Formula & Space group & System & Functional & Remark & Calculated band gap [eV] & lab value \\
\hline
PbGeSSe & #6 & with the lattice vectors of SnGeSSe & DFT-LDA & - & 0.43 & - \\
CsSrCl$_3$ (cesium strontium chloride) & #8 & - & r2SCAN meta-GGA & - & 5.74 & - \\
tungsten molybdenum selenide (WMoSe$_4$) & - & ultrathin sheet & HSEsol & - & 1.98 & - \\
marcasite-type RuTe2 & Pnnm & - & rSCAN & - & 0.57 & RuTe2 (phase not stated): band gap = 0.25 eV \\
hafnium zirconium oxide (HfZr$_2$O$_6$) & #5 & - & DFT (PBE) & doubtful & 4.60 & - \\
BiTaO$_4$ (bismuth tantalate) & #65 & - & DFT (PBEsol) & - & 1.69 & BiTaO4 (phase not stated): band gap = 2.7 eV \\
anatase HfO2 & I41/amd & - & DFT-LDA & - & 4.28 & HfO2 (phase not stated): band gap = 5.8 eV (approximate) \\
gallium aluminum nitride (GaAlN$_2$) & #156 & - & DFT (PBE) & - & 2.60 & - \\
TiO2 & P6222 & - & PBEsol+U & - & 3.71 & TiO2 (phase not stated): band gap = 3.22 eV \\
AlSb (aluminum antimonide) & - & +2% isotropic strain within the (001) plane & HSE06@PBE & - & 1.47 & unstrained AlSb (zincblende, F-43m): band gap = 1.63 eV \\
Sn3SSeTe & P3m1 & on the lattice of Pb3SSeTe & WC & - & 0.39 & - \\
cubic cesium tin tribromide & #221 & +1% isotropic strain within the (110) plane & DFT-LDA & - & 0.25 & - \\
cubic perovskite MoBaO$_3$ & - & - & DFT (PBEsol) & - & 0.00 & - \\
MgZn3O4 & Amm2 & +0.75% uniaxial strain along [001] & HSE06@PBE & - & 2.98 & MgZn3O4 (alloy, P63mc): band gap = 3.83 eV (film, optical absorption) \\
Co-Pt-Cu compound CoPt$_3$Cu$_2$ & #156 & ε$_{biax}$ = -4.5% in the (11-20) plane, all other strains zero & revPBE & - & 0.00 & - \\
B$_2$NP & #156 & - & HSEsol & - & 1.10 & - \\
Hf$_5$S$_6$Se$_4$ & #164 & P-3m1 site ordering, fraction of unlike pairs = 10% & HSE06@PBE & - & 0.86 & HfS1.2Se0.8 (alloy, CdI2-type layered hexagonal, P-3m1): band gap = 1.66 eV (300 K, optical absorption) \\
rutile vanadium dioxide & #136 & ε$_{biax}$ = +2.4% in the (001) plane, all other strains zero & DFT (PBEsol) & - & 0.00 & unstrained VO2 (phase not stated): band gap = 0.6 eV (approximate value) \\
Ru-Ni-Pt compound RuNiPt$_2$ & #123 & with the lattice vectors of RuNiCu$_2$ & revPBE & - & 0.00 & - \\
hafnium titanium oxide (Hf$_2$TiO$_6$) & #164 & - & GW (G0W0@PBE) & - & 3.36 & - \\
barium scandium niobium oxide (Ba$_2$ScNbO$_6$) & #225 & with the lattice vectors of Ba$_2$YNbO$_6$ & DFT (PBE) & - & 2.57 & - \\
PtSSe & - & ultrathin sheet & HSE06 hybrid DFT & - & 2.26 & - \\
lanthanum aluminum scandium oxide (LaAl$_2$ScO$_6$) & #156 & - & GW (G0W0@PBEsol) & - & 4.32 & - \\
PbO (lead monoxide) & #129 & with the lattice vectors of SnO & vdW-DF2 & doubtful: it relaxed to a cell whose proportions differ from the given one's by over 8% & 1.32 & unstrained PbO (tetragonal, P4/nmm): band gap = 1.9 eV (indirect) \\
GaAl2As3 & P3m1 & +1.2% biaxial strain in the (0001) plane & HSE06 hybrid DFT & - & 1.70 & - \\
HfGeO$_4$ (hafnium germanate) & #12 & with the lattice vectors of HfTiO$_4$ & LDA+U & - & 3.36 & - \\
cadmium lead sulfide (CdPbS$_2$) & #160 & with the lattice vectors of CdHgS$_2$ & HSE06@PBE & - & 1.34 & - \\
Mg$_3$PAs & #25 & -3% isotropic strain within the (010) plane & HSEsol & - & 1.43 & - \\
SnSiO4 & C2 & +1% uniaxial strain along [001] & HSE06@PBE & - & 4.81 & - \\
Hf2Au & I4/mmm & +4.5% biaxial strain in the (001) plane, other dimensions held & DFT-LDA & - & 0.00 & - \\
zinc-blende gallium(III) nitride & - & - & HSEsol & - & 2.75 & band gap = 3.3 eV (zincblende, low temperature) \\
HfTi2Cr2N5 & R3m & - & DFT (PBEsol) & - & 0.00 & - \\